Calculated properties

hexagonal Cu2La (space group P6/mmm) | r2SCAN+D4 | mean atomic volume: 20.3 Å³/atom; vs experiment: volume = 20.76 Å³/atom (diffraction)
monoclinic Ge4SSeTe2 (space group Pm) | DFT (LDA) | mean atomic volume: 23.7 Å³/atom
orthorhombic NbSe5Ta (space group Cmcm), at 2 GPa | DFT-PBE | mean atomic volume: 38.2 Å³/atom
WSe3 (space group P-421m) | MACE-MPA-0+D3(BJ) (machine-learned potential) (remark: doubtful: it relaxed to a cell whose proportions differ from the given one's by over 8%) | mean atomic volume: 29.6 Å³/atom
orthorhombic O2V (space group Imma) | DFT-PBE | mean atomic volume: 16.0 Å³/atom; vs experiment: O2V (P21/c): volume = 9.79 Å³/atom (diffraction)
orthorhombic GeSi (space group Pmma) | GFN1-xTB (tight binding) | mean atomic volume: 23.1 Å³/atom
hexagonal Mo2ReS8W (space group P-6m2), +2% uniaxial strain along [11-20] | GFN1-xTB (tight binding) | mean atomic volume: 17.6 Å³/atom
Sr2CeWS6 (space group P4/mmm), at 2 GPa | SevenNet-0 (machine-learned potential) | mean atomic volume: 24.9 Å³/atom
monoclinic CN2Zr3 (space group C2/m) | DFT-PBEsol | mean atomic volume: 12.1 Å³/atom
orthorhombic NiTi (space group Pmma), at 9 GPa | DFT (LDA) | mean atomic volume: 12.0 Å³/atom; vs experiment: NiTi (P21/m) at ambient pressure: volume = 13.68 Å³/atom (diffraction)
hexagonal S2W (space group P6_3/mmc) | PET-MAD-S 1.6+D3(BJ) (machine-learned potential) | mean atomic volume: 18.0 Å³/atom; vs experiment: volume = 17.68 Å³/atom (diffraction)
hexagonal AlCu2InO4 (space group P-6m2), at 6 GPa | DFT-PBEsol | mean atomic volume: 11.3 Å³/atom
orthorhombic CMo2N4Nb3 (space group Amm2), +0.75% biaxial strain in the (001) plane | DFT-PBE | mean atomic volume: 10.8 Å³/atom
CuGaSe2 (space group P63/mmc), -1.5% biaxial strain in the (0001) plane | DFT-PBEsol | mean atomic volume: 21.9 Å³/atom; vs experiment: unstrained CuGaSe2 (I-42d): volume = 21.76 Å³/atom (293 K, diffraction)
hexagonal ILi (space group P6_3mc) | MS2 | mean atomic volume: 32.5 Å³/atom; vs experiment: ILi (Fm-3m): volume = 27.00 Å³/atom (diffraction)
Ni4GaAl3 (space group P4/mmm) | PET-OMat-S (machine-learned potential) | mean atomic volume: 12.1 Å³/atom